formula, space group, case, experimental value, theory, remark, result
Na₃ZnO(PO₄), P2₁, -, -, r²SCAN, -, magnetization M 0.00 Bohr magnetons per atom
cubic Cs₂AgInCl₆, -, -, -, r²SCAN, -, calculated E_gap 1.62 eV
RbNi(CN)₂Br, I4/mmm, -, -, r²SCAN, -, ρ 3.19 g/cm^3; E_hull (compound itself excluded from the hull) 178 meV per atom; cohesive energy 4.90 eV atom⁻¹
potassium rhenium iodide (K₂ReI₆), P4/mnc, -, -, r2SCAN+rVV10, -, ρ 4.95 g/cm^3; E_hull (compound itself excluded from the hull) 7 meV per atom; cohesive energy 2.85 eV atom⁻¹
Co5Fe4Ge3O16, P-4m2, -, -, r²SCAN, the magnetic order is undecided, max. atomic moment 3.66 μB; magnetisation μ0M 1.08 T; abs(P(EF)) 100 %; magnetic energy difference ΔE = E_other − EFM (lowest-energy other order) -43 meV per magnetic atom
sodium strontium copper fluoride (NaSrCu₂F₇), C2/c, -, -, r²SCAN, -, max. atomic moment 0.77 μB; magnetisation μ0M 0.00 T; magnetic energy difference ΔE = E_other − EFM (lowest-energy other order) -9 meV per magnetic atom
manganese nickel nitride (MnNi₃N), Pm-3m, -, -, r²SCAN, -, max. atomic moment 4.13 μB; magnetisation μ0M 1.19 T; abs(P(EF)) 67 %; magnetic energy difference ΔE = E_other − EFM (lowest-energy other order) 57 meV per magnetic atom
Rb₃SbS₃, P2₁3, -, -, HSEsol, -, magnetization M 0.00 Bohr magnetons per atom
manganese bromide (MnBr), R-3m, transition: Néel, -, PBE force theorem, -, Curie-Weiss temperature ΘCW from force-theorem exchange parameters -439 K; force-theorem magnon bandwidth 85 meV; magnon velocity from the magnetic force theorem 23.6 km s⁻¹
BSF, P3m1, "scheme: MBD, parts: layers", -, PBE+MBD, -, PBE+MBD volume per atom 14.10 Å3/atom; exfoliation energy in PBE+MBD 13.3 meV/Å²
copper cobalt vanadium oxide (Cu₃Co₂V₂O₁₀), P-3m1, -, -, r²SCAN, -, E_f -1.58 eV atom⁻¹
holmium manganese carbide (HoMnC₂), Amm2, "double counting: fixed, kelvin: 600", -, "PBEsol+DMFT at 600 K with a fixed double counting, paramagnetic", 4f levels left out; 4f moments left out, paramagnetic DMFT band gap 0.0 eV; long-time local moment from DMFT 1.7 μB; DMFT instantaneous local magnetic moment 2.47 μB
indium iridium oxide (In₂IrO₆), P4₂/mnm, -, -, r²SCAN, -, max. atomic moment 0.38 μB; magnetisation μ0M 0.00 T; magnetic energy difference ΔE = E_other − EFM (lowest-energy other order) -17.8 meV per magnetic atom
potassium cobalt hydride (K₂CoH₅), I4mm, -, -, r²SCAN, -, ρ 1.93 g/cm^3; cohesive energy 2.40 eV atom⁻¹
tantalum osmium iridium germanide (Ta₂OsIrGe₂), P-4m2, -, -, GGA-PBE, -, E_f -0.34 eV atom⁻¹
MnSiTeO₆, P312, -, -, r2SCAN+U, -, ρ 5.23 g/cm^3; E_hull (compound itself excluded from the hull) 57 meV per atom
calcium manganese fluoride (CaMnF₅), C2/c, -, -, r2SCAN+U, -, Li insertion capacity 69 mAh/g; average lithium insertion voltage 3.51 V
VClF₂, I4₁/amd, -, -, r²SCAN, -, magnetization M 0.50 Bohr magnetons per atom
barium nickel antimonide (Ba₃Ni₄Sb₆), C2/m, -, -, r2SCAN+rVV10, -, average volume per atom 26.0 Å3/atom
potassium lithium bismuth oxide (KLi₆BiO₆), R-3m, -, -, GGA-PBE, -, E_f -1.69 eV atom⁻¹
Sb₂PoO₂, C2/m, -, -, r2SCAN+rVV10, -, average volume per atom 20.0 Å3/atom
Tl2Cu2HfTe4, C222, -, -, r2SCAN+rVV10, -, ρ 7.79 g/cm^3; cohesive energy 3.75 eV atom⁻¹
Cs₃NiO₂(CO₃), P-1, -, -, r2SCAN+U, -, average volume per atom 22.8 Å3/atom
lutetium aluminum nitride (Lu₃AlN), Pm-3m, -, -, r²SCAN, -, magnetization M 0.00 Bohr magnetons per atom
vanadium nitride (VN), R-3m, -, "VN (Fm-3m): bulk modulus = 268 GPa (single crystal, film, Voigt-Reuss-Hill average of measured single-crystal elastic constants)", GGA-PBE, -, B0 327 GPa
zirconium chloride (ZrCl₂), P-1, -, ZrCl2 (R3m): volume = 21.33 Å³/atom (diffraction), r2SCAN+rVV10, -, average volume per atom 23.6 Å3/atom
barium scandium cobalt phosphide (BaScCo₄P₄), P4/mmm, -, -, r²SCAN, -, ρ 5.91 g/cm^3; E_hull (compound itself excluded from the hull) 17 meV per atom; cohesive energy 4.76 eV atom⁻¹; density of states at the Fermi level 0.45 per eV per atom
CoFeWO6H, Pc, -, -, "a learned potential, which relaxed it where DFT didn't", -, "volume of the structure optimised with an ML potential alone 9.96 Å3/atom; E_form (relaxed and evaluated with an ML potential) -1.745 eV atom⁻¹; E_hull (ML potential only, no DFT relaxation) 64 meV per atom"
CaMgBeN2, P4/nmm, -, -, DD-RSH-CAM, -, calculated excess of the smallest direct bandgap over the fundamental bandgap at the DD-RSH-CAM level 0.00 eV
hafnium titanium niobium germanide (HfTi₂NbGe), I4/mmm, -, -, r²SCAN, -, average volume per atom 17.8 Å3/atom
lutetium iodide (LuI₃), R-3, -, band gap = 4.2 eV, HSE06, -, calculated smallest direct gap 4.22 eV
CsOsWO6, Imma, -, -, r2SCAN+rVV10, -, max. atomic moment 1.13 μB; magnetisation μ0M 0.00 T; magnetic energy difference ΔE = E_other − EFM (lowest-energy other order) -121 meV per magnetic atom